Relaxed structures from a DFT study of Rh on Si's site in ZrSiO4 (I41/amd)

They can include metastable forms and reference structures, such as a clean host or a free molecule. Learned potentials proposed many of the starting structures, and made any amorphous part.

A periodic cell (O64RhSi15Zr16, charge +3, net moment 2 μB), relaxed in HSE06 with forces of up to 0.14 eV/Å left:
96
Lattice="6.6226 -6.6226 5.988 6.6226 6.6226 5.988 -6.6226 -6.6226 5.988" pbc="T T T"
O -1.202 -1.596 2.667
O 1.203 -1.596 2.668
O 1.334 1.197 3.328
Si 0 -1.671 3.759
Zr 3.458 1.669 3.764
O 3.292 -2.86 4.162
O 3.314 -0.417 4.176
O 0 -2.903 4.81
O 0 -0.478 4.882
Zr 0 -4.972 5.227
Si 3.302 -1.646 5.244
O -4.558 -4.955 5.681
O -2.096 -4.959 5.669
O 2.097 -4.958 5.668
O 4.559 -4.956 5.681
O 2.089 1.67 5.659
O 4.538 1.682 5.675
O 2.091 -1.661 6.332
O 4.529 -1.63 6.303
Si -3.318 -4.964 6.74
Si 3.319 -4.964 6.74
Zr 6.623 -1.461 6.704
Si 3.309 1.671 6.747
Zr 6.623 4.932 6.745
Zr 0 -1.693 6.779
O 6.624 -6.061 7.109
O 0 -3.748 7.136
O 6.619 -3.64 7.144
O 6.623 0.529 7.137
O 0.001 -6.156 7.152
O 6.623 2.915 7.202
O -3.264 -6.181 7.817
O 3.264 -6.181 7.817
O -3.383 -3.767 7.845
O 3.383 -3.767 7.845
O 3.296 0.456 7.819
O 3.332 2.88 7.826
Zr -3.313 -8.28 8.244
Zr 3.314 -8.28 8.244
Si 0 -4.936 8.218
Zr 3.306 -1.634 8.23
Si 6.623 1.691 8.266
Rh 6.624 -4.795 8.422
O 5.404 -1.585 8.578
O 7.842 -1.586 8.577
O -1.212 -8.243 8.691
O 1.213 -8.243 8.691
O -1.214 -1.663 8.673
O 1.214 -1.663 8.673
O 5.29 -5.426 9.314
O -1.19 -4.925 9.314
O 1.19 -4.925 9.314
O 5.418 1.624 9.343
O 7.828 1.624 9.342
Si 6.623 -1.783 9.619
Si 0 -1.628 9.748
Zr 3.324 1.661 9.739
Zr 9.922 1.661 9.739
Si 0 -8.235 9.77
Zr 3.165 -4.953 9.752
O 3.332 -9.482 10.15
O 6.622 -3.387 10.063
O 3.31 -7.04 10.164
O 3.343 -2.872 10.158
O 9.903 -2.872 10.158
O 3.322 -0.432 10.165
O 9.923 -0.433 10.165
O 0 -9.441 10.85
O 0 -6.985 10.805
O 0 -2.842 10.837
O 0 -0.405 10.821
O 6.623 -0.766 10.867
Zr 0 -11.551 11.119
Si 3.321 -8.268 11.232
Si 3.331 -1.652 11.241
Si 9.915 -1.652 11.241
Zr 0 -4.902 11.255
Zr 6.623 -5.105 11.4
O 4.535 -4.953 11.646
O 2.085 -4.94 11.662
O 2.094 -8.252 12.291
O 4.532 -8.284 12.321
O 4.551 -1.707 12.324
O 8.695 -1.707 12.324
O 2.101 -1.633 12.314
O 11.145 -1.633 12.314
Si 3.315 -4.952 12.734
Zr 6.623 -1.579 12.849
O 6.623 -3.73 13.08
O 6.623 -6.173 13.211
O 3.327 -6.167 13.807
O 3.292 -3.743 13.814
Zr 3.318 -8.257 14.219
Si 6.623 -4.904 14.224
O 5.409 -4.892 15.289
O 7.838 -4.892 15.289

A periodic cell (O64RhSi15Zr16, charge +1), relaxed in HSE06:
96
Lattice="6.6226 -6.6226 5.988 6.6226 6.6226 5.988 -6.6226 -6.6226 5.988" pbc="T T T"
O -1.208 -1.623 2.659
O 1.209 -1.621 2.659
Si 0 -1.644 3.746
Zr 3.395 1.655 3.763
O 3.31 -2.867 4.162
O 3.326 -0.433 4.167
O 0.001 -2.871 4.81
O 0 -0.436 4.835
Zr 0 -4.968 5.24
Si 3.315 -1.653 5.239
O -4.533 -4.968 5.647
O 4.533 -4.967 5.646
O -2.097 -4.967 5.669
O 2.098 -4.967 5.669
O 2.113 1.655 5.692
O 4.549 1.656 5.673
O 2.101 -1.657 6.318
O 4.535 -1.643 6.313
Si -3.323 -4.968 6.734
Si 3.323 -4.968 6.734
Zr 0 -1.67 6.728
Zr 6.623 -1.571 6.717
Zr 6.623 4.885 6.717
Si 3.331 1.655 6.755
O 6.621 -6.233 6.979
O 6.623 -3.698 6.978
O 0 -6.182 7.145
O 0.001 -3.754 7.145
O 6.623 0.453 7.167
O 6.623 2.859 7.168
O -3.342 -6.177 7.821
O 3.344 -6.176 7.821
O -3.346 -3.759 7.822
O 3.346 -3.759 7.821
O 3.335 0.438 7.826
O 3.335 2.872 7.827
Zr -3.311 -8.278 8.234
Zr 3.312 -8.278 8.234
Si 0.001 -4.967 8.212
Rh 6.624 -4.964 8.234
Zr 3.312 -1.657 8.234
Si 6.623 1.656 8.255
O -1.216 -8.256 8.641
O 1.217 -8.255 8.641
O -1.216 -1.68 8.641
O 1.217 -1.68 8.641
O 5.414 -1.689 8.646
O 7.831 -1.688 8.646
O -1.202 -4.966 9.301
O 1.203 -4.967 9.301
O 5.409 1.655 9.322
O 7.837 1.655 9.323
O 5.356 -4.972 9.489
O 7.891 -4.974 9.489
Si 0 -8.259 9.712
Si 0 -1.675 9.713
Si 6.623 -1.668 9.734
Zr 3.326 1.655 9.74
Zr 9.92 1.655 9.74
Zr 3.229 -4.968 9.751
O 3.312 -9.49 10.15
O 9.934 -0.445 10.15
O 3.299 -7.056 10.155
O 3.298 -2.879 10.155
O 9.947 -2.879 10.155
O 3.313 -0.445 10.15
O 0 -9.477 10.776
O 0 -7.041 10.795
O 0.001 -2.893 10.796
O 6.623 -2.879 10.819
O 0 -0.457 10.776
O 6.623 -0.443 10.799
Zr 0 -11.59 11.118
Si 3.308 -8.275 11.228
Zr 0.001 -4.967 11.228
Si 3.308 -1.66 11.228
Si 9.938 -1.66 11.228
Zr 6.623 -4.968 11.338
O 2.074 -4.967 11.66
O 4.51 -4.967 11.68
O 2.089 -8.265 12.301
O 4.522 -8.28 12.306
O 2.089 -1.669 12.301
O 4.523 -1.656 12.305
O 8.723 -1.656 12.305
O 11.157 -1.67 12.301
Si 3.292 -4.968 12.743
Zr 6.623 -1.642 12.716
O 6.623 -6.187 13.161
O 6.623 -3.747 13.16
O 3.288 -6.184 13.814
O 3.288 -3.751 13.814
Zr 3.311 -8.28 14.222
Si 6.623 -4.967 14.222
O 5.403 -4.967 15.283
O 7.843 -4.967 15.283

A periodic cell (O64RhSi15Zr16, net moment 1 μB), relaxed in HSE06 with forces of up to 0.32 eV/Å left:
96
Lattice="6.6226 -6.6226 5.988 6.6226 6.6226 5.988 -6.6226 -6.6226 5.988" pbc="T T T"
O -1.208 -1.607 2.658
O 1.208 -1.606 2.657
Si 0 -1.637 3.744
Zr 3.342 1.655 3.783
O 3.306 -2.864 4.16
O 3.325 -0.434 4.172
O 0 -2.877 4.797
O 0 -0.458 4.86
Zr 0.001 -4.968 5.24
Si 3.314 -1.654 5.239
O -4.511 -4.968 5.623
O 4.512 -4.967 5.622
O -2.091 -4.967 5.683
O 2.091 -4.968 5.683
O 2.122 1.656 5.744
O 4.551 1.655 5.676
O 2.105 -1.662 6.32
O 4.533 -1.643 6.308
Si -3.33 -4.968 6.737
Si 3.331 -4.968 6.736
Zr 0.001 -1.672 6.72
Zr 6.622 -1.624 6.696
Zr 6.622 4.939 6.699
Si 3.35 1.655 6.776
O 6.621 -6.217 6.888
O 6.622 -3.712 6.884
O 0 -6.179 7.144
O 0 -3.756 7.144
O 6.623 0.444 7.168
O 6.623 2.87 7.169
O -3.358 -6.176 7.822
O 3.36 -6.176 7.822
O -3.362 -3.76 7.823
O 3.362 -3.76 7.822
O 3.359 0.434 7.841
O 3.359 2.876 7.841
Zr -3.32 -8.27 8.235
Zr 3.321 -8.27 8.233
Si 0.001 -4.968 8.222
Rh 6.625 -4.96 8.234
Zr 3.32 -1.665 8.233
Si 6.623 1.657 8.246
O -1.22 -8.232 8.626
O 1.221 -8.231 8.627
O -1.22 -1.703 8.627
O 1.221 -1.703 8.627
O 5.415 -1.704 8.645
O 7.831 -1.705 8.644
O -1.213 -4.967 9.298
O 1.214 -4.967 9.299
O 5.412 1.655 9.324
O 7.834 1.655 9.324
O 5.371 -4.976 9.582
O 7.876 -4.977 9.582
Si 0 -8.239 9.692
Si 0 -1.694 9.693
Si 6.623 -1.675 9.73
Zr 3.327 1.655 9.748
Zr 3.283 -4.968 9.769
Zr 9.918 1.655 9.75
O 3.317 -9.486 10.148
O 3.317 -0.449 10.148
O 9.929 -0.449 10.148
O 3.299 -7.058 10.159
O 3.3 -2.878 10.159
O 9.946 -2.878 10.159
O 0.001 -9.468 10.723
O 0.001 -0.465 10.725
O 0 -7.039 10.791
O 0.001 -2.894 10.792
O 6.623 -2.858 10.843
O 6.623 -0.437 10.785
Zr 0 -11.59 11.13
Si 3.309 -8.276 11.228
Zr 0 -4.966 11.227
Si 3.309 -1.659 11.228
Si 9.937 -1.659 11.228
Zr 6.623 -4.97 11.325
O 2.073 -4.967 11.664
O 4.502 -4.967 11.732
O 2.09 -8.266 12.297
O 4.518 -8.285 12.308
O 2.09 -1.668 12.297
O 4.519 -1.652 12.307
O 8.727 -1.651 12.307
O 11.156 -1.669 12.296
Zr 6.623 -1.64 12.707
Si 3.273 -4.968 12.763
O 6.623 -6.196 13.172
O 6.623 -3.739 13.171
O 3.265 -6.188 13.829
O 3.264 -3.747 13.829
Zr 3.303 -8.288 14.223
Si 6.623 -4.967 14.222
O 5.394 -4.967 15.272
O 7.852 -4.967 15.273

A periodic cell (O64RhSi15Zr16, charge -1), relaxed in HSE06:
96
Lattice="6.6226 -6.6226 5.988 6.6226 6.6226 5.988 -6.6226 -6.6226 5.988" pbc="T T T"
O -1.22 -1.594 2.678
O 1.205 -1.612 2.66
Si 0.001 -1.645 3.747
Zr 3.223 1.651 3.748
O 3.31 -2.864 4.161
O 3.303 -0.439 4.17
O -0.005 -2.898 4.788
O 0.054 -0.508 4.902
Zr 0 -4.974 5.237
Si 3.315 -1.657 5.239
O -4.467 -5.024 5.57
O -2.076 -4.97 5.682
O 2.1 -4.959 5.682
O 4.532 -4.948 5.662
O 2.095 1.648 5.716
O 4.52 1.66 5.657
O 2.116 -1.695 6.334
O 4.535 -1.65 6.302
Zr 6.643 -1.638 6.646
Si -3.329 -4.975 6.724
Si 3.328 -4.982 6.749
Zr 0.007 -1.681 6.735
Zr 6.62 5.048 6.722
O 6.912 -3.642 6.79
Si 3.325 1.651 6.752
O 6.667 -6.133 6.956
O -0.005 -6.181 7.136
O -0.003 -3.759 7.144
O 6.61 0.464 7.156
O 6.608 2.907 7.175
O -3.362 -6.18 7.81
O 3.31 -6.202 7.811
O -3.379 -3.754 7.793
O 3.405 -3.781 7.843
O 3.344 0.424 7.817
O 3.336 2.869 7.824
Zr -3.332 -8.265 8.231
Zr 3.309 -8.275 8.228
Si -0.029 -4.973 8.227
Rh 6.389 -4.742 8.231
Zr 3.325 -1.677 8.229
Si 6.621 1.678 8.231
O -1.238 -8.195 8.597
O 1.209 -8.225 8.6
O 5.429 -1.753 8.615
O -1.22 -1.688 8.635
O 1.225 -1.694 8.642
O 7.851 -1.66 8.647
O -1.258 -4.96 9.284
O 1.185 -4.961 9.302
O 5.409 1.651 9.315
O 7.829 1.652 9.324
O 7.782 -5.019 9.503
Si -0.017 -8.21 9.659
O 5.291 -5.27 9.671
Si -0.002 -1.676 9.707
Si 6.63 -1.68 9.71
Zr 3.329 1.643 9.724
Zr 3.287 -4.994 9.813
Zr 9.927 1.659 9.758
O 3.316 -9.503 10.149
O 9.934 -2.875 10.143
O 3.344 -0.466 10.126
O 3.252 -7.085 10.152
O 3.3 -2.886 10.156
O 9.944 -0.442 10.162
O -0.042 -9.451 10.657
O 0 -0.446 10.743
O -0.004 -7.022 10.77
O -0.01 -2.871 10.802
O 6.596 -2.884 10.796
O 6.608 -0.452 10.778
Zr 0.042 -11.563 11.161
Si 3.315 -8.289 11.224
Zr -0.039 -4.936 11.223
Si 3.306 -1.666 11.22
Si 9.937 -1.665 11.223
Zr 6.59 -5.016 11.285
O 2.048 -4.971 11.676
O 4.477 -4.925 11.79
O 4.531 -8.289 12.297
O 2.112 -8.228 12.297
O 2.089 -1.654 12.289
O 4.512 -1.663 12.298
O 8.713 -1.672 12.284
O 11.146 -1.663 12.305
Zr 6.613 -1.655 12.691
Si 3.236 -4.956 12.787
O 6.613 -6.201 13.176
O 6.613 -3.731 13.164
O 3.253 -6.182 13.847
O 3.218 -3.736 13.851
Zr 3.301 -8.283 14.219
Si 6.609 -4.959 14.218
O 5.38 -4.961 15.27
O 7.85 -4.967 15.259

A periodic cell (O64RhSi15Zr16, charge -2, net moment 1 μB), relaxed in HSE06:
96
Lattice="6.6226 -6.6226 5.988 6.6226 6.6226 5.988 -6.6226 -6.6226 5.988" pbc="T T T"
O -1.24 -1.617 2.702
O 1.203 -1.618 2.656
Si 0.001 -1.649 3.742
Zr 3.164 1.663 3.76
O 3.307 -2.86 4.16
O 3.291 -0.439 4.174
O -0.001 -2.898 4.79
O 0.097 -0.51 4.891
Zr 0 -4.974 5.236
Si 3.316 -1.656 5.239
O -4.464 -5.068 5.581
O -2.076 -4.973 5.68
O 2.098 -4.954 5.684
O 4.521 -4.927 5.654
O 4.523 1.662 5.673
O 2.092 1.636 5.751
O 2.122 -1.702 6.338
O 4.536 -1.654 6.301
Zr 6.655 -1.65 6.627
Si -3.325 -4.974 6.73
Zr 0.014 -1.671 6.729
Zr 6.608 5.108 6.711
Si 3.328 -4.987 6.75
O 6.999 -3.592 6.78
Si 3.331 1.648 6.765
O 6.559 -6.184 6.967
O -0.007 -6.179 7.135
O -0.004 -3.758 7.142
O 6.61 0.462 7.16
O 6.605 2.905 7.171
O -3.357 -6.177 7.815
O 3.286 -6.217 7.795
O 3.417 -3.784 7.843
O -3.357 -3.733 7.769
O 3.354 0.418 7.827
O 3.333 2.866 7.838
Zr -3.342 -8.254 8.23
Zr 3.306 -8.277 8.228
Si -0.032 -4.971 8.232
Rh 6.212 -4.564 8.23
Zr 3.328 -1.679 8.229
Si 6.619 1.682 8.227
O -1.246 -8.189 8.596
O 1.201 -8.234 8.594
O 5.433 -1.766 8.616
O -1.217 -1.684 8.621
O 1.231 -1.705 8.633
O 7.866 -1.637 8.664
O -1.255 -4.956 9.288
O 1.187 -4.961 9.299
O 5.407 1.653 9.317
O 7.828 1.655 9.324
O 7.833 -4.91 9.492
Si -0.023 -8.212 9.655
O 5.241 -5.355 9.68
Si 0.001 -1.682 9.695
Si 6.636 -1.679 9.709
Zr 3.32 1.636 9.73
Zr 3.3 -5.006 9.832
Zr 9.935 1.666 9.755
O 3.22 -7.102 10.14
O 9.943 -2.86 10.138
O 3.351 -0.473 10.121
O 3.299 -9.518 10.169
O 3.304 -2.887 10.158
O 9.95 -0.43 10.171
O -0.057 -9.455 10.645
O 0.012 -0.442 10.708
O 0.002 -7.023 10.764
O -0.013 -2.874 10.786
O 6.575 -2.872 10.805
O 6.603 -0.45 10.776
Zr 0.039 -11.576 11.227
Si 3.315 -8.289 11.224
Zr 6.603 -5.014 11.22
Zr -0.047 -4.927 11.223
Si 3.305 -1.666 11.22
Si 9.932 -1.66 11.223
O 2.05 -4.975 11.683
O 4.482 -4.913 11.802
O 4.545 -8.272 12.278
O 2.129 -8.195 12.307
O 4.508 -1.658 12.3
O 8.702 -1.678 12.275
O 11.132 -1.67 12.31
O 2.088 -1.642 12.285
Zr 6.607 -1.663 12.693
Si 3.239 -4.95 12.791
O 6.617 -6.202 13.17
O 6.612 -3.729 13.165
O 3.261 -6.175 13.853
O 3.214 -3.728 13.852
Zr 3.304 -8.28 14.219
Si 6.611 -4.961 14.218
O 5.378 -4.962 15.27
O 7.851 -4.969 15.266

A periodic cell (O64RhSi15Zr16, charge -3), relaxed in HSE06 with forces of up to 0.13 eV/Å left:
96
Lattice="6.6226 -6.6226 5.988 6.6226 6.6226 5.988 -6.6226 -6.6226 5.988" pbc="T T T"
O -1.241 -1.648 2.682
O 1.2 -1.608 2.667
Si -0.015 -1.66 3.738
Zr 3.17 1.648 3.785
O 3.284 -2.87 4.165
O 3.323 -0.456 4.178
O 0.011 -2.897 4.793
O -0.028 -0.497 4.858
Zr 0.008 -4.984 5.225
Si 3.304 -1.663 5.247
O -4.418 -5.228 5.56
O 4.471 -4.97 5.605
O -2.06 -4.957 5.683
O 2.079 -4.997 5.668
O 4.534 1.663 5.692
O 2.094 1.653 5.803
O 2.08 -1.652 6.313
O 4.493 -1.66 6.343
Si -3.316 -4.997 6.732
Si 3.315 -4.977 6.745
Zr 6.653 -1.769 6.653
Zr -0.004 -1.655 6.74
Zr 6.603 5.16 6.734
Si 3.348 1.654 6.787
O 6.534 -6.116 7.048
O -0.001 -6.188 7.131
O 0.007 -3.755 7.155
O 6.591 0.429 7.174
O 6.625 2.896 7.167
O -3.311 -6.198 7.819
O 3.297 -6.207 7.799
O -3.316 -3.747 7.769
O 3.19 -3.75 7.799
O 3.371 0.419 7.845
O 3.357 2.879 7.854
Rh 6.114 -4.22 7.978
Zr -3.342 -8.261 8.233
Zr 3.298 -8.273 8.237
Si -0.021 -4.978 8.234
Zr 3.297 -1.7 8.224
Si 6.624 1.665 8.216
O 1.189 -8.27 8.647
O -1.253 -8.191 8.587
O 5.457 -2.014 8.624
O -1.219 -1.673 8.645
O 1.221 -1.665 8.646
O 7.872 -1.623 8.666
O -1.232 -4.97 9.299
O 1.19 -4.994 9.309
O 7.834 1.644 9.312
O 5.415 1.668 9.318
O 5.241 -5.004 9.53
O 7.901 -5.04 9.532
Si -0.063 -8.231 9.684
Si -0.002 -1.673 9.721
Si 6.654 -1.732 9.715
Zr 3.322 1.622 9.741
Zr 9.947 1.648 9.746
Zr 3.31 -4.993 9.802
O 3.318 -7.1 10.124
O 3.424 -0.505 10.097
O 3.264 -9.52 10.202
O 3.238 -2.893 10.168
O 9.921 -2.867 10.156
O 9.934 -0.449 10.16
O -0.217 -9.469 10.679
O 6.549 -0.47 10.739
O -0.015 -7.046 10.782
O -0.004 -2.876 10.792
O 0.012 -0.439 10.753
O 6.679 -2.874 10.854
Zr 6.638 -5.006 11.14
Si 3.321 -8.273 11.233
Zr -0.033 -4.952 11.233
Si 3.301 -1.672 11.221
Si 9.926 -1.66 11.231
Zr 0.031 -11.562 11.319
O 2.062 -4.995 11.687
O 4.5 -4.993 11.753
O 4.544 -8.304 12.297
O 2.141 -8.088 12.305
O 4.513 -1.695 12.289
O 8.708 -1.652 12.304
O 11.134 -1.659 12.308
O 2.089 -1.608 12.294
O 0.808 -10.202 12.678
Zr 6.606 -1.682 12.709
Si 3.271 -4.975 12.771
O 6.63 -6.207 13.167
O 6.597 -3.727 13.179
O 3.251 -3.735 13.819
O 3.294 -6.181 13.856
Zr 3.302 -8.29 14.218
Si 6.62 -4.969 14.222
O 5.384 -4.986 15.266
O 7.865 -4.949 15.266

A periodic cell (O64RhSi15Zr16, charge -4, net moment 1 μB), relaxed in HSE06 with forces of up to 0.10 eV/Å left:
96
Lattice="6.6226 -6.6226 5.988 6.6226 6.6226 5.988 -6.6226 -6.6226 5.988" pbc="T T T"
O -1.166 -1.665 2.683
O 1.286 -1.667 2.726
Si 0.04 -1.639 3.757
Zr 3.229 1.673 3.807
O 3.396 -2.838 4.179
O 3.349 -0.428 4.203
O 0.009 -2.853 4.844
O 0.029 -0.447 4.867
Zr 0.071 -4.94 5.267
Si 3.336 -1.644 5.268
O 2.123 -4.744 5.63
O 4.472 -5.091 5.702
O -4.483 -4.92 5.679
O -2.067 -4.936 5.695
O 4.598 1.668 5.73
O 2.183 1.649 5.8
O 2.108 -1.632 6.324
O 4.527 -1.653 6.361
Zr 6.666 5.037 6.706
Si -3.291 -4.948 6.767
Zr 6.64 -1.794 6.755
Zr 0.018 -1.632 6.752
Si 3.414 1.685 6.834
Si 3.283 -5.162 6.871
O 6.801 -6.299 7.001
O 6.51 -3.702 7.084
O 2.438 -6.554 7.156
O -0.122 -6.142 7.169
O 0.032 -3.728 7.205
O 6.659 0.42 7.2
O 6.663 2.864 7.183
O -3.312 -6.168 7.84
O 3.204 -3.786 7.849
O -3.287 -3.727 7.826
O 3.385 0.439 7.877
O 3.438 2.9 7.904
Zr 3.36 -8.065 8.191
O 4.273 -5.896 8.19
Zr -3.262 -8.259 8.259
Si 0.011 -4.96 8.28
Zr 3.341 -1.694 8.251
Si 6.66 1.648 8.25
O -1.191 -1.67 8.645
O 1.252 -8.289 8.669
O -1.18 -8.229 8.679
O 1.251 -1.677 8.657
O 7.863 -1.726 8.704
O 5.413 -1.624 8.711
Rh 6.056 -5.263 8.778
O 1.242 -5.008 9.342
O 7.887 1.672 9.316
O -1.196 -4.951 9.357
O 5.468 1.649 9.362
O 7.9 -4.874 9.544
Si 0.04 -8.268 9.744
Si 0.025 -1.684 9.72
Zr 3.453 -4.902 9.832
Si 6.641 -1.662 9.767
Zr 3.336 1.712 9.769
Zr 9.962 1.669 9.834
O 10.081 -2.865 10.127
O 3.343 -9.469 10.205
O 3.281 -7.025 10.198
O 3.379 -2.824 10.186
O 9.845 -0.466 10.194
O 3.332 -0.408 10.198
O 0.016 -0.455 10.736
O 0.029 -9.496 10.78
O 0.036 -7.064 10.824
O 0.043 -2.891 10.799
O 6.739 -0.422 10.827
O 6.55 -2.821 10.887
Si 9.923 -1.703 11.249
Si 3.321 -8.256 11.252
Zr 0.038 -4.988 11.264
Zr 6.733 -4.907 11.281
Si 3.375 -1.613 11.267
Zr -0.008 -11.603 11.42
O 2.135 -4.94 11.723
O 4.575 -4.949 11.702
O 8.709 -2.101 12.224
O 2.125 -8.274 12.348
O 4.546 -8.235 12.321
O 2.161 -1.685 12.332
O 4.585 -1.604 12.341
O 11.152 -1.599 12.305
Si 3.357 -4.953 12.784
Zr 6.73 -1.622 12.758
O 6.646 -6.185 13.229
O 6.602 -3.718 13.243
O 3.352 -6.182 13.844
O 3.373 -3.731 13.846
Zr 3.323 -8.278 14.251
Si 6.641 -4.952 14.3
O 7.895 -4.952 15.318
O 5.416 -4.972 15.363

A periodic cell (O64RhSi15Zr16, charge -5), relaxed in HSE06:
96
Lattice="6.6226 -6.6226 5.988 6.6226 6.6226 5.988 -6.6226 -6.6226 5.988" pbc="T T T"
O 1.197 -1.747 2.618
O -1.566 -2.528 3.34
Si -0.176 -1.674 3.592
Zr 3.213 1.686 3.739
O 3.322 -2.832 4.114
O 3.335 -0.424 4.115
O 0.255 -2.839 4.839
O -0.085 -0.489 4.763
Zr 0.053 -4.893 5.2
Si 3.343 -1.627 5.193
O 4.482 -4.842 5.501
O -4.448 -5.028 5.559
O 2.123 -4.968 5.638
O -2.055 -4.857 5.637
O 4.56 1.69 5.637
O 2.129 1.675 5.722
O 2.157 -1.571 6.289
O 4.562 -1.633 6.255
Zr 0.04 -1.627 6.613
Zr 6.694 5.223 6.614
Si -3.304 -4.944 6.692
Si 3.382 -4.939 6.697
Zr 6.667 -1.764 6.659
Si 3.367 1.69 6.731
O 6.769 -3.688 6.949
O 0.009 -6.126 7.099
O 0.041 -3.706 7.136
O 6.666 0.447 7.106
O 6.599 2.887 7.113
Rh 6.382 -5.587 7.618
O -3.347 -3.717 7.749
O 3.344 -3.693 7.739
O -3.259 -6.166 7.756
O 3.294 -6.15 7.765
O 3.413 0.462 7.784
O 3.345 2.905 7.798
Zr -3.349 -8.238 8.201
Si 0.026 -4.93 8.206
Zr 3.361 -1.617 8.191
Si 6.643 1.664 8.174
Zr 3.562 -8.231 8.265
O 5.679 -7.313 8.286
O -1.204 -8.211 8.586
O 1.256 -8.162 8.553
O 5.447 -1.656 8.615
O -1.189 -1.629 8.579
O 1.266 -1.616 8.582
O 7.893 -1.63 8.646
O -1.196 -4.923 9.259
O 1.246 -4.925 9.265
O 5.465 1.531 9.292
O 7.875 1.688 9.252
O 5.333 -4.818 9.431
O 7.948 -4.974 9.452
Si 0.045 -8.187 9.63
Si 0.04 -1.632 9.639
Zr 3.431 -4.931 9.725
Si 6.663 -1.631 9.692
Zr 9.967 1.692 9.684
Zr 3.354 1.76 9.695
O 3.388 -7.055 10.139
O 3.317 -2.812 10.108
O 9.98 -2.832 10.095
O 3.383 -0.391 10.1
O 9.999 -0.413 10.118
O 2.882 -9.497 10.214
O 0.01 -9.412 10.67
O 0.037 -6.99 10.722
O 0.054 -2.839 10.706
O 0.038 -0.392 10.681
O 6.663 -2.817 10.785
O 6.672 -0.407 10.762
Zr 6.649 -4.963 11.025
Zr 0.03 -11.528 11.219
Si 3.285 -8.288 11.19
Zr 0.015 -4.919 11.19
Si 3.375 -1.598 11.176
Si 9.974 -1.636 11.189
O 2.106 -4.928 11.632
O 4.54 -4.941 11.694
O 4.528 -8.362 12.239
O 11.197 -1.686 12.244
O 4.577 -1.628 12.25
O 8.751 -1.634 12.224
O 2.129 -8.132 12.318
O 2.163 -1.586 12.25
Si 3.31 -4.939 12.709
Zr 6.695 -1.633 12.683
O 6.641 -6.181 13.065
O 6.661 -3.699 13.11
O 3.319 -6.159 13.779
O 3.304 -3.71 13.769
Si 6.663 -4.954 14.133
Zr 3.336 -8.263 14.178
O 5.412 -4.951 15.17
O 7.907 -5.001 15.168

A periodic cell (O64RhSi15Zr16, charge -1, net moment 2 μB), relaxed in HSE06:
96
Lattice="6.6226 -6.6226 5.988 6.6226 6.6226 5.988 -6.6226 -6.6226 5.988" pbc="T T T"
O 1.185 -1.589 2.632
O -1.241 -1.633 2.687
Si -0.006 -1.638 3.736
Zr 3.286 1.677 3.792
O 3.28 -2.845 4.141
O 3.297 -0.423 4.177
O 0.002 -2.879 4.791
O 0.078 -0.469 4.86
Zr -0.007 -4.967 5.236
Si 3.311 -1.649 5.235
O -4.505 -5.053 5.61
O 4.492 -4.881 5.613
O -2.095 -4.977 5.68
O 2.082 -4.958 5.68
O 4.54 1.662 5.676
O 2.112 1.632 5.768
O 2.116 -1.68 6.33
O 4.536 -1.663 6.295
Si -3.336 -4.967 6.735
Si 3.322 -4.967 6.735
Zr 0.01 -1.67 6.714
Zr 6.637 -1.671 6.679
Zr 6.594 4.985 6.68
Si 3.349 1.646 6.781
O 6.356 -6.248 6.862
O 6.884 -3.683 6.86
O -0.009 -6.177 7.139
O -0.004 -3.757 7.139
O 6.622 0.439 7.163
O 6.609 2.874 7.164
O -3.386 -6.159 7.839
O 3.326 -6.201 7.785
O 3.371 -3.775 7.84
O -3.342 -3.733 7.784
O 3.371 0.42 7.84
O 3.344 2.865 7.85
Zr -3.343 -8.253 8.231
Zr 3.305 -8.278 8.229
Si -0.008 -4.967 8.226
Rh 6.607 -4.958 8.23
Zr 3.329 -1.68 8.229
Si 6.616 1.656 8.233
O -1.243 -8.212 8.619
O 1.202 -8.24 8.609
O -1.216 -1.694 8.609
O 1.229 -1.723 8.619
O 5.424 -1.723 8.619
O 7.85 -1.678 8.674
O -1.226 -4.96 9.295
O 1.21 -4.973 9.296
O 5.406 1.653 9.32
O 7.826 1.658 9.32
O 5.331 -5.235 9.599
O 7.897 -4.708 9.596
Si -0.017 -8.234 9.678
Si 0.003 -1.7 9.678
Si 6.615 -1.674 9.723
Zr 3.319 1.639 9.744
Zr 9.913 1.672 9.746
Zr 3.319 -4.989 9.78
O 3.254 -7.081 10.14
O 9.977 -2.854 10.14
O 3.329 -0.467 10.129
O 3.289 -9.508 10.168
O 3.313 -2.887 10.165
O 9.943 -0.425 10.168
O -0.032 -9.47 10.691
O 0.017 -0.463 10.691
O -0.001 -7.042 10.783
O -0.013 -2.891 10.784
O 6.53 -2.843 10.846
O 6.606 -0.433 10.779
Zr -0.006 -11.59 11.159
Si 3.306 -8.279 11.224
Zr -0.009 -4.966 11.223
Si 3.298 -1.662 11.223
Si 9.926 -1.654 11.223
Zr 6.616 -4.968 11.288
O 2.068 -4.973 11.664
O 4.496 -4.943 11.756
O 4.535 -8.262 12.279
O 2.107 -8.227 12.307
O 8.697 -1.672 12.279
O 11.125 -1.705 12.307
O 2.073 -1.648 12.283
O 4.493 -1.631 12.318
Zr 6.6 -1.642 12.703
Si 3.26 -4.957 12.769
O 6.62 -6.199 13.167
O 6.611 -3.735 13.167
O 3.265 -6.176 13.838
O 3.238 -3.731 13.828
Zr 3.304 -8.279 14.218
Si 6.616 -4.967 14.218
O 5.384 -4.963 15.268
O 7.847 -4.97 15.268
